Simulation summary

tetragonal Sr$_{2}$ZrSnO$_{6}$ (space group #87), biaxially strained by -1% in the (110) plane by rigid-ion Morse (force field) -> energy difference ΔE with respect to the unstrained lattice 3.215 meV/atom, mean in-plane normal stress in the tension-positive convention -3.849 GPa
monoclinic YScGa$_{4}$N$_{6}$ (space group #8) by PBEsol (remark: doubtful) -> directionally averaged hole effective mass (harmonic mean) 1.459 m_0
rhombohedral La$_{2}$Au$_{4}$AgPb (space group #166) by PW91 -> density of states N(E) averaged over approximately E$_{F}$ ± 0.2 eV 0.380 states/eV per atom
TiVO$_{4}$, atomically thin sheet, uniaxially strained in-plane by -1.5%, normal to a shortest lattice vector by PBE -> total magnetic moment per atom 0.17 Bohr magnetons per atom
trigonal ordered Cd$_{0.5}$Zn$_{0.5}$O (space group #156) by PBEsol -> atomic volume 13.9 Å^3/atom
hexagonal FeTaS$_{4}$ (space group #187) by LDA -> density of states N(E) averaged over approximately E$_{F}$ ± 0.2 eV 0.672 states/eV per atom, spin polarisation near the Fermi level -14.44 %, maximum local spin moment 1.350 μ_B
rhombohedral In$_{5}$Cl$_{9}$ (space group #167), at 1.5 GPa by PBEsol -> volume strain ε$_{V}$ -7.442 %
hexagonal V$_{3}$Mn$_{3}$Sn$_{2}$ (space group #187) by SCAN (remark: doubtful) -> density of states N(E) averaged over approximately E$_{F}$ ± 0.2 eV 0.787 states/eV per atom, spin polarisation near the Fermi level -15.45 %, maximum local spin moment 2.029 μ_B
rhombohedral In$_{7}$P$_{5}$As$_{2}$ (space group #160) by GFN1-xTB (tight binding) -> atomic volume 27.0 Å^3/atom
monoclinic HfTa$_{3}$Si$_{4}$ (space group #6) by PBE (remark: doubtful: it includes the strain energy of another functional's geometry) -> formation energy -0.49 eV/atom
4H-SiC (space group #186), initialized in form 2 of P63mc by MEAM (force field) -> energy per atom referenced to the P3m1 structure 2.19 meV/atom
Te-I, biaxially strained by +1% in the (0001) plane by r2SCAN -> electron band mass 0.11 m_0; vs experiment: unstrained Te (P3121): electron mass = 0.08 m_e
tetragonal ordered Ti$_{0.5}$Zr$_{0.5}$C (space group #123) by rev-vdW-DF2 -> bulk modulus 235 GPa
tetragonal ordered PbZr$_{0.5}$Hf$_{0.5}$O$_{3}$ (space group #123), at 6 GPa by PBE -> volume strain ε$_{V}$ -3.419 %
monoclinic ordered Ge$_{0.25}$Si$_{0.75}$O$_{2}$ (space group #12) by rigid-ion Morse (force field) -> atomic volume 8.6 Å^3/atom
trigonal GeHfO$_{4}$ (space group #164), ordering with P3m1 symmetry, 38% of pairs unlike by PBE (remark: doubtful: it includes the strain energy of another functional's geometry) -> configurational energy (P$\bar{6}$m2 ordering taken as zero) 65.81 meV/atom
orthorhombic ordered In$_{0.75}$Ga$_{0.25}$Te$_{0.875}$S$_{0.125}$ (space group #38), under uniaxial strain of +1% in the [100] direction by r2SCAN -> atomic volume 31.4 Å^3/atom
tetragonal Fe$_{2}$OSeI$_{2}$ (space group #99) by PBE -> lattice parameter along the a axis 3.858 angstrom, length of lattice vector c 9.099 angstrom, density 5.645 g/cm^3, mean nearest-neighbour distance 2.445 angstrom
orthorhombic Ag$_{4}$Bi (space group #68) by PW91 -> atomic volume 22.1 Å^3/atom
Sc3Ga2N5 (space group I4/mmm), -1.2% biaxial strain in the (001) plane by PBE -> energy difference ΔE with respect to the unstrained lattice 3.568 meV/atom, mean in-plane normal stress in the tension-positive convention -4.516 GPa
monoclinic PbGa$_{2}$O$_{4}$ (space group #9), biaxially strained by -1.5% in the (001) plane by PBEsol -> computed E$_{g}$ (direct) 3.465 eV
cubic SiPb (space group #225) by PBE -> atomic volume 25.2 Å^3/atom
beta-GaSe, biaxially strained by +2.4% in the (0001) plane by GW (G0W0 from PBE) -> computed VBM–CBM gap 1.11 eV; vs experiment: unstrained GaSe (P63/mmc): band gap = 2.0 eV
hexagonal Gd$_{2}$O$_{3}$ (space group #191) by PBEsol -> maximum local spin moment 6.784 μ_B, energy per atom referenced to the P$\bar{3}$m1 structure 192.9 meV/atom